DFT results

Sc₂InAlN₄ (Cm, #8) was studied in AM05, where its volume equals 10.9 Å³ per atom. Within PBEsol, BaHfGe₂Cl (Cc, #9) (uniaxial strain ∥ [100]: +2.4%) is found to have a volume of 26.1 Å³ per atom. MnSnO₃ (R3c, #161) (pressurized to 2.5 GPa) was studied in MACE-MPA-0 (machine-learned potential), where its volume equals 12.2 Å³ per atom. As measured, MnSnO3 (R-3) at ambient pressure has a volume of 12.02 Å³/atom (diffraction). Within MACE-MPA-0 (machine-learned potential), Pb2ZrTaO6 (P4/mmm) is found to have a volume of 14.3 Å³ per atom. In3PAsSb (Cm) was studied in MACE-MPA-0 (machine-learned potential), where its volume equals 30.4 Å³ per atom. TaW2O8 (Amm2) (-0.8% uniaxial strain along [010]) was studied in PET-OMat-S (machine-learned potential), where its volume equals 12.1 Å³ per atom. Within r²SCAN, ordered Hf₀.₂₅Ti₀.₇₅Se₂ (P4̄m2, #115) (pressurized to 1 GPa) is found to have a volume of 21.8 Å³ per atom. ZrPtSi (F4̄3m, #216) was studied in PBEsol, where its volume equals 18.7 Å³ per atom. Measurements on ZrPtSi (Pnma) find a volume of 16.17 Å³/atom (295 K, diffraction). AlGaN2 (P4/mmm) (+0.5% uniaxial strain along [110]) was studied in PBE+D3(BJ), where its volume equals 8.9 Å³ per atom. Within SevenNet-l3i5 (machine-learned potential), PbSi₅N₈ (R3̄m, #166) (-0.75% biaxial strain parallel to (0001)) is found to have a volume of 9.6 Å³ per atom. Within PBEsol, Ga₅InN₆ (P4/mmm, #123) is found to have a volume of 10.0 Å³ per atom. Within LDA, cubic PbTiO3 (Pm-3m) is found to have a volume of 11.7 Å³ per atom. Experiment gives PbTiO3 (P4mm) a volume of 12.67 Å³/atom (158 K, diffraction).